Crystal  Space group  Case  observed  Theory  Remark  Result
Li₄AgCl₅  R-3m, no. 166  -  -  PBE  -  lowest optical-branch frequency at the BZ center (negative for an imaginary mode) 37.58 1/cm
PbGeO₃  R32, no. 155  -  -  PBE  -  elastic stiffness c13 84.49 GPa; elastic stiffness c33 198.3 GPa; elastic stiffness c44 31.42 GPa
wurtzite InSb  P6₃mc, no. 186  -0.75% uniaxial deformation along [1-100]  unstrained InSb (F-43m): volume 33.98 Å³/atom (diffraction)  PET-OMAD-S (machine-learned potential)  -  volume 35 Å3/atom
NiCuSn₃  P3m1, no. 156  -  -  PBEsol  -  average DOS within approximately ±0.2 eV of the Fermi level 0.494 states/eV per atom
NdRu₃Si₂  P6/mmm, no. 191  -  -  MACE-MPA-0 (machine-learned potential)  -  volume 17 Å3/atom
TaWTiN₃  P-62c, no. 190  -  -  PBEsol  -  volume 11 Å3/atom
Cu6SnGa  Pmm2  -  -  PBE  -  average DOS within approximately ±0.2 eV of the Fermi level 0.280 states/eV per atom
HfZrTiO₆  P3m1, no. 156  -  -  PBE  -  unit-cell edge length a 3.566 angstrom; unit cell dimension c 8.589 angstrom; mass per unit volume 7.261 g/cm3; ⟨dNN⟩ 2.126 angstrom
CdZnSeTe  Pmm2, no. 25  -  -  PBE  -  enthalpy of formation -0.5 eV/atom
MoSSe  P-3m1, no. 164  -  -  GFN1-xTB (tight binding)  doubtful: it relaxed to a cell whose proportions differ from the given one's by over 8%  Voigt–Reuss–Hill shear modulus 22.35 GPa; Hill-averaged Young's modulus 57.95 GPa; elastic stiffness c11 135.7 GPa; elastic stiffness c12 35.85 GPa; elastic stiffness c13 10.24 GPa
MgBi₂TiO₆  R3, no. 146  biaxially strained by +1.6% in the (0001) plane  -  LDA  doubtful  hole effective mass (harmonic mean over directions) 1.316 m0
ZrTiSe₄  -  2D slab, -1% in-plane biaxial strain  -  PBE  -  calculated band-gap energy 0.0 eV